Compound & Symmetry & Theory & Remark & Result & measured \\
\hline
triclinic NaZn(OH)3·3H2O & P-1, #2 & r2SCAN & - & non-SOC r2SCAN band gap 4.23 eV & - \\
rhombohedral ScSiSe3 & R-3, #148 & r²SCAN+rVV10 & - & 15 component of the elastic stiffness tensor in Voigt notation 3.9 GPa & - \\
tetragonal Mn-Au-Ga compound Mn2Au6Ga & P4_2/mnm, #136 & r2SCAN & - & density of states at the Fermi level with spin-orbit coupling 0.31 per eV per atom & - \\
orthorhombic silver palladium oxide (AgPd3O6) & Cmmm, #65 & r2SCAN & - & rigidity modulus 54.0 GPa; Young's modulus of elasticity 148 GPa; lateral contraction ratio ν 0.37; crystal density 7.60 g/cm³; bulk modulus of elasticity 193 GPa; Ranganathan–Ostoja-Starzewski anisotropy index 3.3 & - \\
tetragonal Ni-Pd-Zn-Al compound NiPdZnAl & P4mm, #99 & r2SCAN & - & unscreened plasma energy of the conduction electrons 6.56 eV; unscreened plasma energy (minimum over polarisation directions) 6.38 eV; lowest-energy plasmon 16.70 eV; LSPR quality factor −ε′/ε″ (λ = 633 nm) 0.61; solar absorptivity of the opaque material 33 %; T_lum (film thickness 10 nm) 44 % & - \\
monoclinic calcium actinium niobium oxide (Ca2AcNbO6) & Pc, #7 & r2SCAN & - & cell volume per atom 14.0 A^3/atom & - \\
trigonal Co-Ni-Cu compound CoNiCu & P3m1, #156 & r2SCAN & - & worst-axis resistivity scaling figure of merit ρ_0 × λ 30.3 ×10⁻¹⁶ Ω m² & - \\
hexagonal HfZrCTe & P6_3mc, #186 & r2SCAN & - & rigidity modulus 100 GPa; Young's modulus of elasticity 245 GPa; lateral contraction ratio ν 0.22; crystal density 9.49 g/cm³; bulk modulus of elasticity 146 GPa; Ranganathan–Ostoja-Starzewski anisotropy index 0.05 & - \\
hexagonal erbium iridium boride (ErIr3B2) & P6/mmm, #191 & r2SCAN & metallic, and in good metals electrons carry most of the heat & electronic part of the thermal conductivity at 300 K derived from the electrical resistivity via the W–F law 14 W m-1 K-1; bulk-to-shear modulus ratio 1.97; longitudinal sound velocity 5.31 km s⁻¹; shear wave velocity 2.92 km s⁻¹; average elastic wave velocity v_m 3.25 km s⁻¹; Θ_D 409 K; theoretical minimum κ_L 1.1 W m-1 K-1 & - \\
monoclinic Cs2Mg2Po3 & C2/m, #12 & r²SCAN+rVV10 & - & electron mass parallel to the a-axis 0.19 m_e; electron effective mass along b 0.19 m_e; electron effective mass perpendicular to the ab plane 0.23 m_e & - \\
tetragonal titanium tantalum germanide (TiTa2Ge2) & P4/mbm, #127 & r2SCAN & - & hyperbolic window width 0.00 eV; average interband ε₂ between 800 and 2500 nm 43 & - \\
hexagonal YbFeOSe & P6_3mc, #186 & r²SCAN shifted to the HSE06 gap & - & computed excess of the optical onset over the energy gap 0.03 eV; absorption threshold for vertical transitions at α = 10 μm⁻¹ 1.55 eV; absorption coefficient at 589 nm from direct transitions 63 per μm; η_max of an ideal 0.5 μm thick solar cell (direct transitions only) 31.0 % & - \\
rhombohedral Y8Bi3Te4Se & R-3m, #166 & r²SCAN+rVV10 & - & rigidity modulus 37.0 GPa; Young's modulus of elasticity 93.4 GPa; lateral contraction ratio ν 0.26; crystal density 6.87 g/cm³; bulk modulus of elasticity 66.0 GPa; Ranganathan–Ostoja-Starzewski anisotropy index 1.8 & - \\
orthorhombic ordered Mg1.5Zn0.5Ga & Cmmm, #65 & r2SCAN & - & unsigned quadrupole coupling constant (QCC) of Ga 12.5 MHz; highest-frequency Ga NQR line 6.24 MHz & - \\
TaFeSi & P21/m & r2SCAN & - & average Ta Bader charge 1.14 e; average Fe Bader charge -0.17 e; average Si Bader charge -0.97 e & - \\
hexagonal Ti-Au-Al compound TiAu3Al2 & P6_3/mmc, #194 & r2SCAN & - & worst-axis resistivity scaling figure of merit ρ_0 × λ 29.0 ×10⁻¹⁶ Ω m² & - \\
hexagonal sodium strontium bismuth antimonide (Na3Sr3BiSb2) & P-62m, #189 & HSE06 & - & computed minimum direct energy gap 1.25 eV; computed band gap including spin-orbit coupling 0.93 eV; computed direct band gap with SOC 0.93 eV & - \\
monoclinic CsC4O3SF9 & P2_1, #4 & r²SCAN+rVV10 shifted to the HSE06 gap & - & refractive index in the long-wavelength limit 1.48; electronic dielectric constant 2.18; refractive index at a wavelength of 589 nm 1.48; birefringence in the long-wavelength limit 0.029; birefringence at 589 nm 0.028; Abbe's number 86 & - \\
tetragonal scandium cobalt aluminum germanide (Sc2CoAl4Ge2) & I4/mmm, #139 & r2SCAN & - & shortest Co–Al bond length 2.38 Å; shortest Sc–Ge bond length 2.75 Å & - \\
tetragonal Sr-Y-Pt compound SrYPt2 & P4/mmm, #123 & r2SCAN & - & 11 component of the elastic stiffness tensor in Voigt notation 130 GPa; 12 component of the elastic stiffness tensor in Voigt notation 54.7 GPa; 13 component of the elastic stiffness tensor in Voigt notation 49.6 GPa; 33 component of the elastic stiffness tensor in Voigt notation 139 GPa; 44 component of the elastic stiffness tensor in Voigt notation 27.5 GPa; 66 component of the elastic stiffness tensor in Voigt notation 34.7 GPa & - \\
orthorhombic La-Y-Co compound LaYCo2 & Pmc2_1, #26 & r2SCAN & - & 5d-projected local density of states at the Fermi level per eV per lanthanum atom 0.46; 4f-projected local density of states at the Fermi level per eV per lanthanum atom 0.034; 4d-projected local density of states at the Fermi level per eV per yttrium atom 0.39; 3d-projected local density of states at the Fermi level per eV per cobalt atom 0.30 & - \\
hexagonal barium rhodium gold arsenide (Ba2RhAuAs2) & P-6m2, #187 & r²SCAN+rVV10 & metallic, and in good metals electrons carry most of the heat & bulk-to-shear modulus ratio 2.25; longitudinal sound velocity 3.78 km s⁻¹; shear wave velocity 2.00 km s⁻¹; average elastic wave velocity v_m 2.23 km s⁻¹; Θ_D 224 K; theoretical minimum κ_L 0.49 W m-1 K-1 & - \\
CrMn & Pm-3m & r2SCAN & - & spectral position of the reflectivity minimum 580 nm; reflectance at the dip 35 % & - \\
orthorhombic Cs5SiAs3 & Pnma, #62 & r²SCAN+rVV10 & - & cell volume per atom 37.8 A^3/atom & volume = 38.42 Å³/atom (diffraction) \\
Sr3CeTh2N6 & C2/m & HSE06 & - & computed minimum direct energy gap 1.96 eV; computed band gap including spin-orbit coupling 1.69 eV; computed direct band gap with SOC 1.69 eV & - \\
RuP4 & C2/c & r2SCAN & - & occupation n_4d per Ru atom 7.4; mean energy of the filled ruthenium 4d states measured from the valence band edge -2.70 eV; occupation n_3p per P atom 3.3; mean energy of the filled phosphorus 3p states measured from the valence band edge -4.72 eV & - \\
monoclinic lithium copper nickel oxide (Li2CuNiO4) & C2/c, #15 & r²SCAN+U & - & shortest Cu–O bond length 1.84 Å; shortest Ni–O bond length 1.88 Å; shortest Li–O bond length 2.00 Å & - \\
Na3CrNp2S6 & C2/m & r2SCAN & - & effective density of states in the valence band at 300 K 5.7e+19 cm^-3; energy offset ΔE to the next same-spin valence band 0.10 eV; splitting between the highest spin-up and highest spin-down valence states 2.00 eV & - \\
monoclinic Ni-Cu-Zn compound Ni5Cu5Zn2 & C2/m, #12 & r2SCAN & - & shortest Ni–Cu bond length 2.47 Å; Cu–Cu nearest-neighbor distance 2.48 Å; shortest Ni–Zn bond length 2.48 Å & - \\
Ni3Te2 & Ibam & r2SCAN & - & worst-axis resistivity scaling figure of merit ρ_0 × λ 17.1 ×10⁻¹⁶ Ω m² & - \\
monoclinic Ag-Ga-Al compound AgGa2Al6 & C2/c, #15 & r2SCAN & - & DOS at the Fermi level 0.36 per eV per atom & - \\
monoclinic Sr-Ca-Pd compound SrCaPd & P2_1/c, #14 & r2SCAN & - & imaginary part of the dielectric constant due to interband transitions at 0.5 eV 62; imaginary part of the dielectric constant due to interband transitions at 0.75 eV 47; imaginary part of the dielectric constant due to interband transitions at 1 eV 29; imaginary part of the dielectric constant due to interband transitions at 1.25 eV 20; imaginary part of the dielectric constant due to interband transitions at 1.5 eV 15; imaginary part of the dielectric constant due to interband transitions at 2 eV 7.4 & - \\